compound, space group, case, method, remark, result, experiment
WC-type NbN, P-6m2, at 5 GPa, PBE, -, frequency of the lowest Γ-point optical mode (negative values denote imaginary frequencies) 519.0 cm-1, -
HfZrGe2O8, "P2, monoclinic", -, MACE-MPA-0 (machine-learned potential), -, frequency of the lowest Γ-point optical mode (negative values denote imaginary frequencies) 92.03 cm-1, -
GaBN2, "R3m, rhombohedral", pressure: 10 GPa, r2SCAN, -, frequency of the lowest Γ-point optical mode (negative values denote imaginary frequencies) 270.7 cm-1, -
hexagonal tripotassium antimonide, -, pressure: 4.5 GPa, r2SCAN, -, frequency of the lowest Γ-point optical mode (negative values denote imaginary frequencies) -27.81 cm-1, -
Ti-Co-Al compound TiCo2Al, "P4/mmm, tetragonal", uniaxial strain ε = -0.8% along [001], SevenNet-0 (machine-learned potential), -, frequency of the lowest Γ-point optical mode (negative values denote imaginary frequencies) 114.5 cm-1, -
InGa3Se3S, "P3m1, trigonal", -, SevenNet-l3i5+D3(BJ) (machine-learned potential), -, frequency of the lowest Γ-point optical mode (negative values denote imaginary frequencies) 17.78 cm-1, -
GaIn3As2Sb2, "P3m1, trigonal", -, SevenNet-0 (machine-learned potential), -, frequency of the lowest Γ-point optical mode (negative values denote imaginary frequencies) 29.17 cm-1, -
yttrium indium aluminum nitride (YIn2AlN4), "Pmm2, orthorhombic", -, PET-OMat-S (machine-learned potential), -, frequency of the lowest Γ-point optical mode (negative values denote imaginary frequencies) -255.8 cm-1, -
Si2GeSn, P3m1, at 1 GPa, MACE-MPA-0 (machine-learned potential), -, frequency of the lowest Γ-point optical mode (negative values denote imaginary frequencies) 76.36 cm-1, -
AlB2-type yttrium diboride, "P6/mmm, hexagonal", -, r2SCAN, -, frequency of the lowest Γ-point optical mode (negative values denote imaginary frequencies) 352.0 cm-1, -
C (carbon), -, "nanosheet, uniaxial ε = +3% along the shortest lattice translation", PBE, -, frequency of the lowest Γ-point optical mode (negative values denote imaginary frequencies) 870.4 cm-1, -
GaAlNP, R3m, at 2.5 GPa, PBEsol+D3(BJ), -, frequency of the lowest Γ-point optical mode (negative values denote imaginary frequencies) 107.9 cm-1, -
NiAl2, I4/mmm, +4.5% shear strain between [001] and [100], PW91, -, frequency of the lowest Γ-point optical mode (negative values denote imaginary frequencies) 183.7 cm-1, -
magnesium zinc selenide (MgZnSe2), "P63mc, hexagonal", "biaxially strained by +3.6% in the (0001) plane, cell otherwise fixed", PBE, -, frequency of the lowest Γ-point optical mode (negative values denote imaginary frequencies) 41.90 cm-1, -
α-disodium molybdate, -, "+1% strain along the [001] axis, no transverse cell relaxation", PBEsol, -, frequency of the lowest Γ-point optical mode (negative values denote imaginary frequencies) 108.6 cm-1; one-third of the trace of the high-frequency dielectric tensor 2.927; directionally averaged long-wavelength refractive index 1.711; extraordinary minus ordinary refractive index 0.004, "unstrained Na2MoO4 (Fd-3m): refractive index 1.714 (powder, at 589 nm, grain immersion)"
δ-GaSe, P63mc, -1.2% biaxial strain in the (0001) plane, PBE+D3(BJ), -, frequency of the lowest Γ-point optical mode (negative values denote imaginary frequencies) 12.81 cm-1, -
wurtzite HgTe, P63mc, -, PBE+D3(BJ), -, frequency of the lowest Γ-point optical mode (negative values denote imaginary frequencies) 14.98 cm-1, -
rubidium molybdenum oxide (RbMo2O6), "Fd-3m, cubic", -, PET-OMat-S (machine-learned potential), -, frequency of the lowest Γ-point optical mode (negative values denote imaginary frequencies) -985.4 cm-1, -
c-zirconium oxide, -, pressure: 7.5 GPa, PBE, -, frequency of the lowest Γ-point optical mode (negative values denote imaginary frequencies) 253.7 cm-1; one-third of the trace of the high-frequency dielectric tensor 5.777; directionally averaged long-wavelength refractive index 2.404; extraordinary minus ordinary refractive index 0.000, "ZrO2 (baddeleyite, P21/c) at ambient pressure: size of the birefringence 0.07 (greatest minus least index); ZrO2 (cubic, Fm-3m) at ambient pressure: electronic permittivity 4.8, refractive index 2.15 (single crystal, at 589 nm)"
ZnGeN2 (zinc germanium dinitride), "R3m, rhombohedral", cell parameters taken from ZnSiN2, PBE, -, frequency of the lowest Γ-point optical mode (negative values denote imaginary frequencies) 107.3 cm-1, -
zinc-blende cobalt mononitride, -, "-3.6% strain along the [111] axis, no transverse cell relaxation", PET-OMAD-S (machine-learned potential), -, frequency of the lowest Γ-point optical mode (negative values denote imaginary frequencies) 658.3 cm-1, -
cadmium tin oxide (CdSnO2), "P4mm, tetragonal", cell parameters taken from PbSnO2, LDA, -, frequency of the lowest Γ-point optical mode (negative values denote imaginary frequencies) 116.6 cm-1, -
Rh-Cd compound RhCd2, "P4/mmm, tetragonal", biaxially strained by -0.8% in the (001) plane, MACE-MPA-0 (machine-learned potential), -, frequency of the lowest Γ-point optical mode (negative values denote imaginary frequencies) 84.19 cm-1, -
Pt-La-Zn compound Pt2LaZn, "P4/mmm, tetragonal", -, PW91, -, frequency of the lowest Γ-point optical mode (negative values denote imaginary frequencies) 58.66 cm-1, -
NiSi (nickel monosilicide), "Pmmn, orthorhombic", pressure: 8 GPa, MACE-MPA-0 (machine-learned potential), doubtful: it relaxed to a cell whose proportions differ from the given one's by over 8%, frequency of the lowest Γ-point optical mode (negative values denote imaginary frequencies) 166.4 cm-1, -
antiperovskite Ca3PbO, Pm-3m, -1% uniaxial strain along [110], AM05, -, frequency of the lowest Γ-point optical mode (negative values denote imaginary frequencies) 101.8 cm-1, -
α-LiFeO2-type lithium indate, -, "biaxially strained by +3.6% in the (100) plane, cell otherwise fixed", PBEsol, -, frequency of the lowest Γ-point optical mode (negative values denote imaginary frequencies) 89.00 cm-1; one-third of the trace of the high-frequency dielectric tensor 4.527; directionally averaged long-wavelength refractive index 2.128, -
Ti-Co compound TiCo, "Pm-3m, cubic", biaxially strained by +1.5% in the (001) plane, PBEsol, -, frequency of the lowest Γ-point optical mode (negative values denote imaginary frequencies) 226.2 cm-1, -
1T-hafnium(IV) selenide, -, -, PBE+D3(BJ), -, frequency of the lowest Γ-point optical mode (negative values denote imaginary frequencies) 97.55 cm-1, -
NbSeTe, P63mc, -, PBE+D3(BJ), -, frequency of the lowest Γ-point optical mode (negative values denote imaginary frequencies) 19.72 cm-1, -
lead zirconium hafnium oxide (Pb2ZrHfO6), "Fm-3m, cubic", -, MACE-MPA-0 (machine-learned potential), -, frequency of the lowest Γ-point optical mode (negative values denote imaginary frequencies) -167.5 cm-1, -
CuCrS2 (copper chromium disulfide), "R3m, rhombohedral", "biaxially strained by +3% in the (0001) plane, cell otherwise fixed", PET-OMat-S (machine-learned potential), -, frequency of the lowest Γ-point optical mode (negative values denote imaginary frequencies) 62.09 cm-1, -